Calculated properties

| Compound | Space group | Case | Theory | Remark | Result | expt. |
|---|---|---|---|---|---|---|
| HfVS4 | C2/m | sheet, 1 layer | r2SCAN | - | magnetic moment 0.17 μB per atom | - |
| Zr2GeSiO8 | I-4 | Ta substituting for Zr (site 1 of 2), 1 in 4 | PBEsol | - | total spin magnetic moment of the cell 0.999 μB | - |
| Pd2As | P31m | neutral As vacancy (site 2 of 2), 27-atom cell, As-rich | revTPSS | doubtful: it includes the strain energy of another functional's geometry | defect formation enthalpy ΔH_f 1.09 eV | - |
| Ga₃PAsSb | P3m1, trigonal | - | MACE-MPA-0 (machine-learned potential) | without LO-TO splitting | highest phonon wavenumber at q = 0 (without LO–TO splitting) 341 1/cm | - |
| ordered Ta₀.₅Nb₀.₅Mn₂ | F-43m, cubic | neutral manganese antisite on the niobium site, 24-site supercell | r2SCAN | - | near-Fermi-level density of states (DOS, window half-width ≈ 0.4 eV) 0.861 states/eV per atom; spin polarization around the Fermi energy 39.01 %; highest spin moment of any atom 3.287 μB | - |
| In4Ga2TeSe5 | - | sheet | HSE06 | - | computed bandgap energy 2.02 eV | - |
| LiNbO3-type LiTaO₃ | - | neutral tantalum antisite on the lithium site, 40-site supercell | optB88-vdW | - | total spin magnetic moment of the cell 1.999 μB; highest spin moment of any atom 0.688 μB | - |
| HfZrS4 | P-3m1 | neutral S vacancy (next to 3 Hf), 24-atom cell, from the pure elements | PBE+D3(BJ) | doubtful | defect formation enthalpy ΔH_f 4.26 eV | - |
| Nb₂Se₃ | P2₁/m, monoclinic | - | PET-OMAD-S (machine-learned potential) | - | atomic volume 19.6 Å³ per atom | volume = 20.02 Å³/atom (diffraction) |
| TiSi | Cmmm | (010) surface, 4.1 Å film | LDA (VWN) | doubtful: it includes the strain energy of another functional's geometry | γ_surf 1.40 J/m^2 | - |
| In₂Ga₄P₃Sb₃ | Pmm2, orthorhombic | neutral antimony antisite on the indium site, 24-site supercell | r2SCAN | - | average displacement of first-nearest-neighbor atoms away from the defect site 0.125 Å; maximum host-atom displacement Δr_max 0.268 Å | - |
| WCoSi (100) | Pnma, orthorhombic | 12.0 Å thick film | PW91 | - | WF 4.86 eV | - |
| TiNbC₂ | R-3m, rhombohedral | phosphorus dopant on a carbon site, substitution level 1/14 | TPSS | - | near-Fermi-level density of states (DOS, window half-width ≈ 0.4 eV) 0.336 states/eV per atom | - |
| Bi₂Se₃ | - | antimony dopant on a selenium site (3-fold site) in a sheet, 8.33% Sb doping | PBEsol | doubtful: the moment doesn't fit the electron count, so bands are partly filled on this k-mesh | total spin magnetic moment of the cell 0.776 μB; highest spin moment of any atom 0.095 μB | - |
| BaZrO₃ | I4/mcm, tetragonal | nitrogen dopant on an oxygen site (site 1 of 2), substitution level 1/18 | PBEsol | - | unit-cell parameter a 5.917 Å; c 8.454 Å; doped-site bond distance d_avg, averaged over the 2 nearest neighbours 2.158 Å; relative change in volume per atom 0.619 % | - |
| TiSnS₄ | P3m1, trigonal | vanadium dopant on a tin site, substitution level 1/4 | PBE+D3(BJ) | - | highest spin moment of any atom 0.861 μB | - |